First-principles data

RbGeBr3 in P21/m was studied in r²SCAN, where its electronic permittivity by r2SCAN equals 3.40. Within r²SCAN, PbAlF5 in C2/c, monoclinic is found to have an electronic permittivity by r2SCAN of 2.58. Within r²SCAN, LaLuAl2O6 in Pmn21 is found to have an electronic permittivity by r2SCAN of 4.09. xenotime yttrium phosphate in I4_1/amd, tetragonal was studied in r²SCAN, where its electronic permittivity by r2SCAN equals 3.12. Within r²SCAN, HP1-silicon disulfide is found to have an electronic permittivity by r2SCAN of 4.05. Within r²SCAN, reidite (ZrSiO4) in I41/a is found to have an electronic permittivity by r2SCAN of 4.22. In the lab, ZrSiO4 (phase not stated) shows an electronic permittivity of 3.8 (refractive index squared). 2H-CdI2 in P-3m1 was studied in r²SCAN, where its electronic permittivity by r2SCAN equals 4.73. When CdI2 (phase not stated) is measured, the electronic permittivity is 4.6 (in the basal plane, infrared reflectivity). SrSbF5 in Pbcm, orthorhombic was studied in r²SCAN, where its electronic permittivity by r2SCAN equals 2.50. RbLi2Bi in Pmmn, orthorhombic was studied in r²SCAN, where its electronic permittivity by r2SCAN equals 6.45. Within r²SCAN, TlBiO2 in P2_1/m, monoclinic is found to have an electronic permittivity by r2SCAN of 6.13. Within r²SCAN, KIO3 (potassium iodate) in R3c, rhombohedral is found to have an electronic permittivity by r2SCAN of 3.27. defect chalcopyrite CdAl2Se4 in I-4 was studied in r²SCAN, where its electronic permittivity by r2SCAN equals 5.61. CaAl2O4 in P21/m was studied in r²SCAN, where its electronic permittivity by r2SCAN equals 3.00. Within r²SCAN, RbAuF6 in R-3 is found to have an electronic permittivity by r2SCAN of 2.45. LuMoO4Cl in P-1 was studied in r²SCAN, where its electronic permittivity by r2SCAN equals 3.61. Within r²SCAN, Li2CaO2 in P-3m1 is found to have an electronic permittivity by r2SCAN of 3.13. NaSnBr3 (sodium tin bromide) in R-3, rhombohedral was studied in r²SCAN, where its electronic permittivity by r2SCAN equals 3.82. Within r²SCAN, YOBr in P4/nmm is found to have an electronic permittivity by r2SCAN of 3.89. Within r²SCAN, ZnGa2O4 (zinc gallate) in R3m, rhombohedral is found to have an electronic permittivity by r2SCAN of 3.90. When ZnGa2O4 (Fd-3m) is measured, the electronic permittivity is 3.78 (single crystal, infrared ellipsometry). CsScCl2F2 in P4/mmm, tetragonal was studied in r²SCAN, where its electronic permittivity by r2SCAN equals 2.68. ordered Hg0.5Zn0.5O in P6_3/mmc, hexagonal was studied in r²SCAN, where its electronic permittivity by r2SCAN equals 6.23. Within r²SCAN, demicheleite-(I) (bismuth sulfoiodide) in Pnma, orthorhombic is found to have an electronic permittivity by r2SCAN of 8.69. Sr3Sc2O5Cl2 in I4/mmm, tetragonal was studied in r²SCAN, where its electronic permittivity by r2SCAN equals 3.66. InGa(BO3)2 in R-3, rhombohedral was studied in r²SCAN, where its electronic permittivity by r2SCAN equals 3.44. SrHf(BO3)2 in R-3, rhombohedral was studied in r²SCAN, where its electronic permittivity by r2SCAN equals 3.15. Within r²SCAN, Na3CuF4 in P-3m1, trigonal is found to have an electronic permittivity by r2SCAN of 2.44. Within r²SCAN, LiZn2AlSe4 in I-4, tetragonal is found to have an electronic permittivity by r2SCAN of 5.46. PoOI2 in P21/m was studied in r²SCAN, where its electronic permittivity by r2SCAN equals 6.71. Within r²SCAN, K2NaAlP2 in Ibam, orthorhombic is found to have an electronic permittivity by r2SCAN of 5.21. Within r²SCAN, KLuO2 in R-3m, rhombohedral is found to have an electronic permittivity by r2SCAN of 3.43. Within r²SCAN, ZnMoO4·H2O in Fddd is found to have an electronic permittivity by r2SCAN of 2.49. Zr(HPO3)2 (zirconium phosphite) in P-3, trigonal was studied in r²SCAN, where its electronic permittivity by r2SCAN equals 3.03.